Computed values

N12 run on Fe₇Co in I4/mmm, no. 139 finished: magnetization M = 2.24 Bohr magnetons per atom
PBEsol run on KNp₂Te₆ in Immm, no. 71, (001) biaxial strain, ε = +3% (remark: doubtful: the k-mesh, or the interpolation on it, may be too coarse) finished: magnetization M = 0.70 Bohr magnetons per atom
LDA run on MnNi₆Ga in P4/mmm, no. 123 finished: magnetization M = 0.53 Bohr magnetons per atom
r2SCAN run on SrCaCoMoO₆ in I4̄, no. 82 finished: magnetization M = 0.30 Bohr magnetons per atom
PBEsol+SOC run on GdNi2P2 in I4/mmm, -1.6% uniaxial strain along [100] finished: magnetization M = 1.37 Bohr magnetons per atom
r2SCAN-L run on RuGaCl6 in R-3 finished: magnetization M = 0.12 Bohr magnetons per atom
PBEsol run on MnRhZn6 in Fm-3m finished: magnetization M = 0.32 Bohr magnetons per atom
PBEsol run on Mn6Co7 in R-3m, at 4 GPa (remark: doubtful: the cells may be in different spin or electronic states, so their differences needn't come from the stated change) finished: magnetization M = 0.37 Bohr magnetons per atom
HSE06 run on TaNb2Cr2N5 in Imm2, at 5 GPa finished: magnetization M = 0.48 Bohr magnetons per atom
PBEsol run on Ta₄CoW₅ in P4/mmm, no. 123 finished: magnetization M = 0.15 Bohr magnetons per atom
rSCAN run on SnReS₄ in C2/m, no. 12 finished: magnetization M = 0.44 Bohr magnetons per atom
MS-B86bl run on SnVS4 in P-3m1 finished: magnetization M = 0.17 Bohr magnetons per atom
PBEsol run on MnPt₇ in I4/mmm, no. 139, +0.75% [001] uniaxial strain finished: magnetization M = 0.00 Bohr magnetons per atom
r2SCAN run on FeCo₂Pd in P3m1, no. 156 finished: magnetization M = 1.77 Bohr magnetons per atom
OFR2 run on Ru₃CoNi₄ in P4/mmm, no. 123 finished: magnetization M = 0.36 Bohr magnetons per atom
HSE06 run on La₂MnIr₄As₃ in P4̄m2, no. 115 (remark: not the ground state) finished: magnetization M = 0.43 Bohr magnetons per atom
PBEsol run on Y₆IrO₁₂ in R3̄, no. 148 finished: magnetization M = 0.16 Bohr magnetons per atom
r2SCAN run on Cr₄FeCoAl₆ in Amm2, no. 38 (remark: not the ground state; doubtful) finished: magnetization M = 1.00 Bohr magnetons per atom
r2SCAN run on Co₅In₂Ni in R3m, no. 160, (101̄0) biaxial strain, ε = +1% finished: magnetization M = 1.22 Bohr magnetons per atom
r2SCAN+SOC run on CrTe₂ (chromium ditelluride) in C2/m, no. 12, ferromagnetic alignment finished: magnetization M = 0.85 Bohr magnetons per atom; vs experiment: CrTe2 (P-3m1): saturation moment per atom 0.5667 μB
r2SCANh run on EuAgTeF in P4/nmm, no. 129, +3% [110] uniaxial strain finished: magnetization M = 1.75 Bohr magnetons per atom
HSE12 run on CoPd₄In₃ in P2/m, no. 10, (001) biaxial strain, ε = +0.8% finished: magnetization M = 0.00 Bohr magnetons per atom
HSE06 run on W₂MoVTe₈ in P3m1, no. 156, (0001) biaxial strain, ε = -0.75% finished: magnetization M = 0.08 Bohr magnetons per atom
BEEF-vdW run on Cr₂FePt₉ in P4/mmm, no. 123 finished: magnetization M = 0.87 Bohr magnetons per atom
rMGGAC run on MnPt₆Zn in P4/mmm, no. 123 finished: magnetization M = 0.58 Bohr magnetons per atom
LDA run on V₃Nb₃Ge₂Si in P6̄2m, no. 189 finished: magnetization M = 0.07 Bohr magnetons per atom
PBEsol run on Ca2CuF8 in C2/m finished: magnetization M = 0.09 Bohr magnetons per atom
PBEsol run on BaV2SnO6 in P4/mmm finished: magnetization M = 0.07 Bohr magnetons per atom
PBEsol run on VReFe₄ in F4̄3m, no. 216, (001) biaxial strain, ε = -1% finished: magnetization M = 0.56 Bohr magnetons per atom
r2SCAN run on CaLaIrCo in Amm2, no. 38 finished: magnetization M = 0.27 Bohr magnetons per atom
r2SCAN+rVV10 run on Cu₂CrSe₄ in Ama2, no. 40 finished: magnetization M = 0.15 Bohr magnetons per atom
HSE06 run on CoNiAg₂ in P6̄m2, no. 187 finished: magnetization M = 0.75 Bohr magnetons per atom